* Mo₃Mn₃B₄ (102) in Amm2: r2SCAN surface energy 3.06 J/m²
* MnTi₂S₆ in P3̄m1: r2SCAN formation energy -1.26 eV per atom
* beta-copper tetraborate: HSE06, on the structure from r2SCAN+U, of the electrons alone, at long wavelengths birefringence 0.088, refractive index 1.798
* HfGaGe (010) in Cmcm: r2SCAN work function 4.12 eV
* Hf4AlP in I422, (321) surface: r2SCAN surface energy 2.29 J/m²
* CaCN2 in R-3m: HSE06 computed least direct gap 5.69 eV
* YCo₂Si₂ in I4/mmm: r2SCAN+rVV10 mean ε2 of the transitions between bands from 800 to 2500 nm 30.9, mean absorption of a small sphere in water from 700 to 1350 nm 7.1 μm² per μm³, mean absorption of a small sphere in water from 400 to 700 nm 17.9 μm² per μm³
* CdGaON in Pca2₁, carriers: holes: HSE06 with spin-orbit coupling where it matters, at 300 K density-of-states mass of the holes in HSE06 1.83 mₑ
* lithium orthotantalate in P2/c: r2SCANh computed least direct gap 6.14 eV, density 5.97 g/cm³, energy above competing phases -24 meV/atom [observed: Li3TaO4 (alloy, Fm-3m): smallest direct gap 4.95 eV (diffuse reflectance)]
* SrPd6P2 in Pa-3: r2SCAN density 8.52 g/cm³, energy above competing phases -34 meV/atom, cohesive energy 4.42 eV/atom, states at Fermi level 0.37 per eV per atom
* Y₅CSe₄ in I4/m: rev-vdW-DF2 net magnetic moment 0.00 μB per atom
* Na₂ZnS₂ (101) in Ibam: r2SCAN surface energy 0.44 J/m²